Simulation summary

## Fe2P-type Pt2Ge, ε_[1-100] = +0.75%, uniaxial
PBEsol results
lattice constant a: 6.816 Å
lattice constant c: 3.423 Å
density: 16.83 g/cm³
mean distance to the nearest neighbour: 2.488 Å
shortest distance from Pt to its first shell of neighbours: 2.436 Å
longest distance from Pt to its first shell of neighbours: 2.880 Å
experiment: unstrained Pt2Ge (Fe2P type, P-62m): a = 6.68, c = 3.53 Å

## parascandolaite (MgKF3)
PBE results
bulk modulus: 67 GPa
experiment: bulk modulus = 71.2 GPa (cubic perovskite, high-pressure synchrotron powder x-ray diffraction)

## Ag in R-3m, No. 166, P = 2 GPa
MS2 results
density of states within about 0.2 eV of the Fermi level: 0.278 states/eV per atom
mean Fermi velocity: 12.95 10⁵ m/s

## ordered Cd0.5Hg0.5S in Cm, No. 8, ε_[100] = -0.5%, uniaxial
Stillinger-Weber (force field) results
volume: 24.9 Å³ per atom

## Ga4CdMgO8 in F-43m, No. 216
PBE results
lattice constant a: 8.616 Å
density: 5.646 g/cm³
mean distance to the nearest neighbour: 2.032 Å

## ordered ZrS1.5Se0.5, freestanding sheet, strained +0.8% along both in-plane axes
PET-OMat-S+D3(BJ) (machine-learned potential) results
energy relative to the unstrained cell: 1.476 meV/atom
mean in-plane stress, positive in tension: 0.797 N/m

## pyrite-type PtSb2
r²SCAN results
volume: 22.9 Å³ per atom
experiment: volume = 22.28 Å³/atom (diffraction)

## SbNbTe4 in P-6m2, No. 187, ε_[1-100] = +1.2%, uniaxial
PBE+D3(BJ) results
volume: 27.7 Å³ per atom